We ran HSE06 hybrid DFT on rhombohedral Ga4InP4Sb (No. 160) and found that its theoretical electronic band gap is 0.6 eV.

When trigonal Zr3S2Se4 (No. 156) is calculated with rVV10 (remark: without LO-TO splitting), the highest Γ-point phonon frequency is 304 cm⁻¹.

When orthorhombic Al2InPAs2 (No. 44) (2 GPa) is calculated with GLLB-SC, the theoretical electronic band gap is 2.6 eV.

When monoclinic Ga4Te3Se (No. 6) ([100]–[010] shear strain: +1.5%) is calculated with rVV10, the lowest Γ-point phonon frequency excluding acoustic modes (imaginary reported as negative) is 45.21 cm⁻¹.

We ran r2SCAN meta-GGA on hexagonal ZnMg5O6 (No. 187) (ε_biax = +2% in the (11-20) plane) and found that its average lattice thermal conductivity at room temperature is 26.00 W/m·K, its in-plane (⊥ c) lattice thermal conductivity at room temperature is 26.14 W/m·K, its lattice thermal conductivity κ_L along c at room temperature is 25.72 W/m·K and its lattice thermal conductivity (κ_xx + κ_yy + κ_zz)/3 at room temperature with one isotope per element is 27.02 W/m·K.

We ran HSE06 hybrid DFT on Ba3BeN2O (P4/mmm) (remark: doubtful) and found that its hole effective mass (harmonic mean over directions) is 0.856 m0.

When monoclinic Zn3Be3TeSe5 (No. 8) is calculated with r2SCAN meta-GGA, the density is 4.939 g cm⁻³, the average nearest-neighbor distance is 2.319 Å, the lattice parameter along the a axis is 6.733 Å, the lattice parameter b is 11.66 Å, the c is 6.765 Å and the β angle of the conventional unit cell is 109.3 deg.

We ran GFN1-xTB (tight binding) on tetragonal Sn3Si7 (No. 119) (+3% [110] uniaxial strain, lateral dimensions fixed) and found that its total energy per atom referenced to zero strain is 6.571 meV/atom and its axial stress under uniaxial loading (tensile positive) is 2.803 GPa.

We ran PET-OMat-S (machine-learned potential) on tetragonal Ag2InAu (No. 123) and found that its V/N is 19 Å³/atom.

When BaPt2Zn3 (P6/mmm) is calculated with DFT-LDA, the V/N is 18 Å³/atom.

When Ti2W2Ru (I4/mmm) is calculated with r2SCAN meta-GGA, the ΔH_f is -0.4 eV atom⁻¹.

We ran GGA-PBEsol on SrCaBi3 (C2/c) and found that its ΔH_f is -0.7 eV atom⁻¹.

When Mg2ZnO3 (I4/mmm) (+0.8% uniaxial strain along [001]) is calculated with GGA-PBEsol, the V/N is 10 Å³/atom.

We ran GGA-PBEsol on tetragonal Sn2ZnLa (No. 129) and found that its ΔH_f is -0.6 eV atom⁻¹.

We ran LAK on monoclinic HfCaGeO5 (No. 15) (remark: doubtful: it includes the strain energy of another functional's geometry) and found that its ΔH_f is -3.1 eV atom⁻¹.

When cubic Y3MgN (No. 221) (ε_biax = -3% in the (001) plane) is calculated with GGA-PBEsol, the V/N is 22 Å³/atom.

When VPd (Pmma) (+1.5% uniaxial strain along [100]) is calculated with MACE-MPA-0 (machine-learned potential), the lowest Γ-point phonon frequency excluding acoustic modes (imaginary reported as negative) is 67.12 cm⁻¹.

We ran HSE06@PBE on RuAl2 (Fddd) (at 2 GPa) and found that its theoretical smallest valence-to-conduction band gap at the same k-point is 1.758 eV.

We ran r²SCAN+rVV10 on monoclinic W4Se3STe4 (No. 6) and found that its hole effective mass (harmonic mean over directions) is 0.921 m0, its maximum zone-centre vibrational frequency of the computational cell is 372.1 cm⁻¹ and its mixing enthalpy with respect to R3m WSTe and R3m WSeTe is -0.207 meV/atom.

When hexagonal SrLiP (No. 187) is calculated with HSE06 hybrid DFT, the lattice parameter along the a axis is 4.272 Å, the c is 4.240 Å, the density is 3.110 g cm⁻³, the average nearest-neighbor distance is 2.729 Å, the minimum first-shell distance around Sr is 3.253 Å and the distance from Sr to its farthest first-shell neighbor is 3.253 Å.

We ran r²SCAN+SOC on L12 PtFe3 (No. 221) and found that its net magnetization is 2.3 Bohr magnetons per atom. In the lab, it shows a saturation moment per atom of 2.15 μB.

When AuIn2AsTe2 (I-4m2) is calculated with PET-OMAD-S (machine-learned potential), the VRH shear modulus G is 16.37 GPa, the Hill-averaged Young's modulus is 44.30 GPa, the single-crystal elastic constant C11 is 74.30 GPa, the single-crystal elastic constant C12 is 32.07 GPa, the single-crystal elastic constant C13 is 43.85 GPa and the single-crystal elastic constant C33 is 65.19 GPa.

We ran QSGW on rock-salt YN (Fm-3m) (+1.5% uniaxial strain along [001]) and found that its theoretical electronic band gap is 1.4 eV. Experimentally, unstrained YN (Fm-3m) has a band gap of 1.5 eV.

When tetragonal AlCuTe2 (No. 122) (ε_biax = +3% in the (100) plane) is calculated with r²SCAN+D3(BJ)-ATM, the total energy per atom referenced to zero strain is 10.83 meV/atom and the mean in-plane normal stress in the tension-positive convention is 2.079 GPa.